[PBEsol] Al2 Ba1 Pt1 [R3m, #160]: density of states within about 0.4 eV of the Fermi level = 0.679 states/eV per atom
[HSE06] Al1 Ba1 Pd1 Sr1 [R3m, #160], (11-20)-oriented surface, 11.0 Å thick film: calculated band gap = 0.00 eV
[HSE06] Br2 O1 Rb4 [I4/mmm, #139]: lattice constant a = 5.478 Å, lattice constant c = 17.37 Å, density = 3.299 g/cm³, mean distance to the nearest neighbour = 2.939 Å, shortest distance between two atoms = 2.678 Å; vs expt.: a = 5.444, c = 17.25 Å (diffraction)
[OFR2] Ge1 Rh2 Zn1 [Fm-3m, #225], (1 1 0)-oriented surface, 10.6 Å thick film (remark: doubtful: it includes the strain energy of another functional's geometry): surface energy = 1.27 J/m²
[PBEsol] Br6 Cs1 Fr1 Mn2 [P-6m2, #187] (remark: not the ground state): density = 4.929 g/cm³, mean distance to the nearest neighbour = 2.881 Å, lattice constant a = 7.577 Å, lattice constant c = 6.404 Å, mean distance from Fr to its 12 nearest neighbours = 3.854 Å, mean distance from Cs to its 12 nearest neighbours = 3.853 Å
[PBEsol] Hf2AlC MAX phase, (10-10)-oriented surface, 11.2 Å thick film: surface energy = 2.64 J/m²
[rSCAN] In2Ga2Se3Te [Pm] (remark: doubtful: it includes the strain energy of another functional's geometry): formation energy = -0.60 eV per atom
[HSE06] Au2 Bi2 Sn1 [P21/m, #11], (0 1 0)-oriented surface, 8.6 Å thick film: work function = 4.17 eV
[r2SCAN] Cl4 F2 Os1 Rb2 [C2/m, #12], neutral F-site vacancy (V_F), 36-atom host supercell, chemical potentials taken from the elemental phases: formation energy = 4.77 eV
[HSE06] O4 Ru1 Ta1 [I41md, #109], (1 1 0)-oriented surface, 9.6 Å thick film (remark: doubtful: it includes the strain energy of another functional's geometry): surface energy = 1.41 J/m²
[r2SCAN+D3(BJ)] Li1 O2 Rb1 Zn1 [I-4m2, #119], (1 0 0)-oriented surface, 7.0 Å thick film: electron affinity = 2.16 eV
[LDA] Ga1 Mg5 Sn1 [P4/mmm, #123], substitutional Cd on the Ga site (Cd_Ga), 1-in-8 replacement (remark: doubtful): density of states within about 0.4 eV of the Fermi level = 0.285 states/eV per atom
[N12-SX] Mg3SSe2 [Cc], (010) surface, 12.4 Å film: calculated smallest direct gap = 4.100 eV
[LDA] F5 Pd1 Rb3 [P4/mbm, #127], substitutional Br on the F site (Br_F) (next to 4 Rb), 1-in-20 replacement: calculated widest gap near the Fermi level = 2.010 eV, calculated gap between filled and empty levels = 2.010 eV
[PBEsol] HfAgZn [P-6m2], (11-20) surface, 9.0 Å film: density of states within about 0.2 eV of the Fermi level = 0.992 states/eV per atom
[LDA] Ag4 Mn3 Te8 [R-3m, #166], substitutional Bi on the Mn site (Bi_Mn), 1-in-6 replacement: density of states within about 0.4 eV of the Fermi level = 0.491 states/eV per atom, spin polarisation near the Fermi level = 39.39 %, net spin moment of the cell = 17.98 μB, largest spin moment on one atom = 4.168 μB
[SG4] Nb4 O5 [P42/nmc, #137], (0 0 1)-oriented surface, 9.6 Å thick film (remark: doubtful: it includes the strain energy of another functional's geometry): surface energy = 2.12 J/m²
[HSE06] BaCu2Ga5 [Immm], (010) surface, 14.2 Å film: calculated band gap = 0.00 eV
[mBEEF] ScNiSn [F-43m], (110) surface, 6.5 Å film: work function = 3.93 eV
[r2SCAN+D3(BJ)] NbVSe4 [C2/m]: formation energy = -0.92 eV per atom
[PBEsol] C1 Cr3 N1 [Cmcm, #63]: density of states within about 0.4 eV of the Fermi level = 0.853 states/eV per atom
[PBEsol] Cl2 K1 Tl1 [R3m, #160], (11-20)-oriented surface, 6.5 Å thick film: ionization energy = 5.56 eV
[PBEsol] Ni1 Pd2 Sc3 [P4/mmm, #123], neutral Ni-site vacancy (V_Ni), 24-atom host supercell, chemical potentials taken from the elemental phases: formation energy = 1.50 eV
[vdW-DF3-opt1] Ge4 Pd5 Pt4 [P-1, #2]: density of states within about 0.4 eV of the Fermi level = 0.347 states/eV per atom